{"formula": "Sc3PdO", "case": "(100) film, about 9 Å thick (on the ordered crystal's own axes), with In for the outermost Sc", "xc": "DFT (PBEsol)", "calculated band gap [eV]": 0.00}
{"formula": "BaCrO4", "sg": "Cmcm", "xc": "hybrid DFT (HSE06)", "a-axis length [Å]": 7.833, "b-axis lattice constant [Å]": 6.920, "unit cell dimension c [Å]": 7.990, "density [g cm⁻³]": 3.885, "average distance from each atom to its closest neighbor [Å]": 1.810, "minimum nearest-neighbour distance [Å]": 1.630, "measured": "BaCrO4 (orthorhombic, Pnma): density 4.498 g/cm³ (288 K)"}
{"formula": "NbWCrN3", "sg": "Cm, #8", "case": "neutral antisite chromium on the niobium sublattice (CrNb), 24-atom cell", "xc": "DFT (PBEsol)", "average DOS within approximately ±0.4 eV of the Fermi level [states/eV per atom]": 0.368, "spin polarization near EF [%]": 12.32, "net spin magnetic moment per cell [μB]": 1.01, "max. atomic spin moment ms [μB]": 2.308}
{"formula": "Mg6CrNiO8", "sg": "P4/mmm, #123", "case": "neutral vacancy on the oxygen sublattice (VO) (next to 2 Cr and 4 Mg), 32-atom cell", "xc": "DFT (r2SCAN)", "avg. 1NN radial relaxation around the defect (+ outward, − inward) [Å]": -0.008, "max. displacement of host atoms [Å]": 0.095}
{"formula": "wurtz-stannite Ag2CdSnS4", "case": "lithium substituting for silver (LiAg), 1 in 8", "xc": "SevenNet-0 (machine-learned potential)", "substitution energy [eV]": -2.04}
{"formula": "W3Si5C8", "sg": "Pm, #6", "case": "phosphorus substituting for carbon (PC) (site 7 of 8), 1 in 16", "xc": "DFT (r2SCAN)", "a-axis length [Å]": 5.820, "b-axis lattice constant [Å]": 3.158, "unit cell dimension c [Å]": 10.22, "doped-site bond distance d_avg, averaged over the 4 nearest neighbours [Å]": 2.286, "relative variation of the volume per atom [%]": 3.362}
{"formula": "ordered Ga0.8Al0.2P0.6Sb0.4", "sg": "Cm, #8", "case": "indium substituting for gallium (InGa) (site 2 of 4), 1 in 12", "xc": "PET-MAD-S 1.6 (machine-learned potential)", "substitution energy [eV]": 0.34}
{"formula": "Hf2Co2Au", "sg": "P4/mbm, #127", "xc": "PET-OMat-S (machine-learned potential)", "B0 [GPa]": 159}
{"formula": "PtPdTe4", "sg": "C2/m, #12", "xc": "BEEF-vdW", "calculated band gap [eV]": 0.00}
{"formula": "Cr5Mn", "sg": "C2/m", "case": "(110) surface, 10.6 Å film", "xc": "GAM", "remark": "doubtful: it includes the strain energy of another functional's geometry", "surface energy per unit area [J/m²]": 4.20}
{"formula": "Cd5HgS3Se3", "sg": "Cm, #8", "xc": "DFT (r2SCAN)", "a-axis length [Å]": 15.70, "b-axis lattice constant [Å]": 4.257, "unit cell dimension c [Å]": 10.12}
{"formula": "TiVMo2N4(11-20)", "sg": "P3m1, #156", "case": "5.6 Å film", "xc": "DFT (PBEsol)", "surface energy per unit area [J/m²]": 2.70}
{"formula": "Rb3OI", "sg": "P63/mmc, #194", "xc": "hybrid DFT (HSE06)", "calculated minimum direct band gap [eV]": 2.051}
{"formula": "lanthanum disilicate", "sg": "P1, #1", "case": "nitrogen substituting for oxygen (NO) (site 11 of 14), 1 in 28", "xc": "DFT (PBEsol)", "calculated largest spacing between adjacent energy levels near the Fermi level [eV]": 3.327, "calculated energy separation between the highest filled and lowest empty states [eV]": 0.676}
{"formula": "BaAg2SnS2Se2", "sg": "C2, #5", "xc": "vdW-DF-C09", "remark": "doubtful: it includes the strain energy of another functional's geometry", "ΔEf [eV/atom]": -0.83}
{"formula": "ordered Pb3SnTe1.5S0.5Se2", "sg": "Cm, #8", "xc": "hybrid DFT (HSE06)", "calculated band gap [eV]": 0.77}
{"formula": "BaTiPt(1 0 1)", "sg": "P4/nmm, #129", "case": "11.6 Å film", "xc": "hybrid DFT (HSE06)", "average DOS within approximately ±0.2 eV of the Fermi level [states/eV per atom]": 0.864}
{"formula": "TiAu2Zn2(0 0 1)", "sg": "Cmcm, #63", "case": "8.6 Å film", "xc": "hybrid DFT (HSE06)", "average DOS within approximately ±0.2 eV of the Fermi level [states/eV per atom]": 0.445}
{"formula": "Cs2TcBr6", "sg": "Fm-3m", "case": "(110) surface, 7.4 Å film", "xc": "DFT (PBEsol)", "average DOS within approximately ±0.2 eV of the Fermi level [states/eV per atom]": 1.520}
{"formula": "Cs2MnCl6", "sg": "Fm-3m, #225", "case": "neutral vacancy on the cesium sublattice (VCs), 36-atom cell", "xc": "PBEsol+DMFT", "largest persistent d-electron local moment in the paramagnet [μB]": 3.224, "largest instantaneous d-electron local moment [μB]": 3.444}
{"formula": "Nb5Mo4Al(1 0 1)", "sg": "P4/mmm, #123", "case": "9.5 Å film", "xc": "DFT (PBEsol)", "average DOS within approximately ±0.2 eV of the Fermi level [states/eV per atom]": 1.006}
{"formula": "ordered RbSr0.5Ca0.5As", "sg": "P-4m2, #115", "case": "antimony substituting for arsenic (SbAs), 1 in 8", "xc": "PET-OMat-S (machine-learned potential)", "substitution energy [eV]": 0.12}
{"formula": "NaCl-type mercury telluride", "xc": "DFT (r2SCAN)", "B0 [GPa]": 54, "measured": "HgTe (F-43m): bulk modulus 42.3 GPa"}
{"formula": "CoGa2Al6(0 1 0)", "sg": "Immm, #71", "case": "11.9 Å film", "xc": "DFT (r2SCAN)", "average DOS within approximately ±0.2 eV of the Fermi level [states/eV per atom]": 0.385}
{"formula": "La2SbTe3(1 0 0)", "sg": "P4/nmm, #129", "case": "8.8 Å film", "xc": "sX-LDA", "IP [eV]": 4.98}
{"formula": "BaSrBiAt(11-20)", "sg": "R3m, #160", "case": "7.5 Å film", "xc": "DFT (PBEsol)", "E_vac − E_CBM [eV]": 2.97}
{"formula": "Sc9ZrAl2", "sg": "P4/mmm, #123", "case": "neutral antisite aluminum on the scandium sublattice (AlSc) (site 3 of 4), 24-atom cell", "xc": "DFT (r2SCAN)", "average DOS within approximately ±0.4 eV of the Fermi level [states/eV per atom]": 1.184}
{"formula": "ordered In0.5Ga0.5Se", "sg": "P-6m2, #187", "case": "neutral antisite indium on the selenium sublattice (InSe) (site 1 of 4), 48-atom cell, from the pure elements", "xc": "PET-OMat-S+D3(BJ) (machine-learned potential)", "ΔEf [eV]": 2.34}
{"formula": "Ta6VFe", "sg": "I4/mmm, #139", "xc": "DFT (r2SCAN)", "average DOS within approximately ±0.2 eV of the Fermi level [states/eV per atom]": 0.957}
{"formula": "La2Pd3AgP4", "sg": "P-4m2, #115", "case": "neutral vacancy on the palladium sublattice (VPd) (4-fold site), 40-atom cell", "xc": "DFT (PBEsol)", "average DOS within approximately ±0.4 eV of the Fermi level [states/eV per atom]": 0.330}
{"formula": "Ca2RuIr3Si4", "sg": "P-4m2, #115", "case": "lanthanum substituting for calcium (LaCa), 1 in 8", "xc": "hybrid DFT (HSE06)", "substitution energy [eV]": -1.00}
{"formula": "Pt2NiZn(1 0 0)", "sg": "I4/mmm, #139", "case": "3.9 Å film", "xc": "DFT (r2SCAN)", "magnetic moment per atom [μ_B/atom]": 0.33}